DFT results

Compound, Space group, Case, Functional, Remark, Result, lab value
P4PdZn, #7, "substitutional Cu impurity at the Pd site, 1 of 4 replaced", LDA, doubtful: it includes the strain energy of another functional's geometry, substitution energy 1.42 eV, -
C54 TiSi2, Fddd, -, PBEsol, -, volume 13.8 Å³/atom, volume 14.14 Å³/atom (diffraction)
MoNbSe4, #8, "isolated sheet, 1 monolayer", r²SCAN+rVV10, -, density of states within about 0.2 eV of the Fermi level 0.602 states/eV per atom, -
IrPdSi4Ti2, #6, "neutral Ir-site vacancy, 32-atom supercell, referenced to the pure elements", PBEsol, -, defect formation energy 2.02 eV, -
InGa5As2Sb4, P3m1, "neutral Ga vacancy (site 4 of 5), 36-atom cell", r2SCAN, -, mean outward shift of the defect site's first shell of neighbours -0.279 Å; largest shift of a host atom 0.376 Å, -
F3LiNa2 (10-10) surface, #164, film 11.0 angstroms in thickness, WC, -, surface energy 0.81 J/m2, -
SSeZr, #74, "neutral Se-site vacancy, 24-atom supercell", GFN1-xTB (tight binding), -, calculated widest gap near the Fermi level 0.263 eV; calculated gap between filled and empty levels 0.159 eV, "undoped SSeZr (alloy, P-3m1): band gap 1.32 eV (optical absorption)"
Be6TeSe5, Cm, -, PET-OMat-S (machine-learned potential), -, volume 18.2 Å³/atom, -
ordered ZnTe0.75Se0.25, #215, -, PET-MAD-S 1.6 (machine-learned potential), -, energy of formation -0.65 eV/atom, -
AsFeSY (100) surface, #129, film 4.4 angstroms in thickness, PBE, -, surface energy 0.35 J/m2, -
S2TlY (11-20) surface, #166, film 4.0 angstroms in thickness, LDA, -, ionization energy 5.71 eV, -
Hf3TiSi8, C222, -, PET-OMat-S (machine-learned potential), -, shear modulus (Hill average) 89.45 GPa; Young's modulus (Hill average) 218.8 GPa; highest zone-centre vibration of the computed cell 368.7 cm⁻¹; energy of mixing from TiSi2 and HfSi2 in the Fddd structure 15.25 meV/atom, -
BiGaTe2Zr2, #115, "neutral Ga antisite on the Te site, 24-atom supercell, referenced to the pure elements", optB86b-vdW, doubtful: it includes the strain energy of another functional's geometry, defect formation energy 1.40 eV, -
ordered Hf0.25Zr0.75O2, #25, "substitutional Sb impurity at the Zr site (site 1 of 2), 1 of 6 replaced", PBE, -, lattice constant a 3.603 Å; lattice constant b 7.316 Å; lattice constant c 5.321 Å; mean distance from the doped site to its 4 nearest neighbours 2.114 Å; change in volume per atom 1.926 %, -
ordered Mg0.5Zn0.5O (11-20) surface, #160, film 8.2 angstroms in thickness, PBEsol, -, electron affinity 3.81 eV, -
rhombohedral LaAlO3, R-3c, -, PBEsol, -, calculated band gap 3.95 eV, band gap 5.6 eV (perovskite)
ordered W0.75Mo0.25O3, #99, "substitutional vanadium impurity at the W site (site 3 of 3), 1 of 6 replaced", PBEsol, -, lattice constant a 5.297 Å; lattice constant c 7.884 Å; mean distance from the doped site to its 5 nearest neighbours 1.835 Å; change in volume per atom -0.793 %, -
BrO3Rb (11-20) surface, #160, film 6.1 angstroms in thickness, r2SCAN, -, mean distance to the nearest neighbour 1.904 Å; distance between the film's outermost nuclei 5.202 Å; shortest distance between two atoms 1.651 Å, -
ordered Ge2.5Si0.5C (11-20) surface, #156, film 5.4 angstroms in thickness, r²SCAN+D3(BJ), doubtful: it includes the strain energy of another functional's geometry, surface energy 0.97 J/m2, -
ordered Hf0.5Zr0.5GeS4, #89, "substitutional N impurity at the S site, with 6.25% nitrogen", PBEsol, -, lattice constant a 6.292 Å; lattice constant c 5.508 Å; mean distance from the doped site to its nearest neighbour 1.883 Å; change in volume per atom -2.736 %, -
ZnGa2Se4 (zinc selenogallate), #82, "substitutional In impurity at the Zn site, doped at 1 in 5, biaxially strained by +3% in the (001) plane", r2SCAN, doubtful, net spin moment of the cell 0.250 μB; largest spin moment on one atom 0.046 μB, -
beta-gallium monosulfide, -, -, r²SCAN+D3(BJ), -, energy of formation -0.84 eV/atom, formation enthalpy -196 kJ/mol
Cs2LiIrC6N6, Fm-3m, "Rb substituting for Cs, 1 in 4", PBEsol, -, substitution energy 0.32 eV, -
Ga3O6Sc, #146, -, WC, -, hole mass (harmonic mean over directions) 1.961 m_e, -
Si2N2O, Cmc21, "(010) surface, 8.3 Å film", PBEsol, -, calculated smallest direct gap 3.034 eV, -
TiBr3 (titanium(III) bromide), #148, "isolated sheet, 1 monolayer", LDA, -, density of states within about 0.2 eV of the Fermi level 0.750 states/eV per atom; spin polarisation near the Fermi level 99.91 %; largest spin moment on one atom 1.057 μB, -
Au2Ca2Pb (100) surface, #127, film 7.8 angstroms in thickness, PBE, -, work function 2.66 eV, -
MgZn2Al2Si3N8, Pm, -, SevenNet-l3i5 (machine-learned potential), -, energy of formation -0.95 eV/atom, -
ordered Cs0.6K0.4Cl (110) surface, #123, film 11.5 angstroms in thickness, BLYP, -, ionization energy 4.84 eV, -
AlGaInP3 (11-20) surface, #156, film 4.0 angstroms in thickness, RPBE+D3, -, ionization energy 5.67 eV, -
Ga2AlSb3, P3m1, "neutral Al vacancy, 24-atom cell, from the pure elements", r2SCAN, doubtful: it includes the strain energy of another functional's geometry, defect formation energy 2.69 eV, -
PbF4, I4/mmm, "sheet, 2 layers", r²SCAN+D3(BJ), -, electron affinity 8.18 eV, -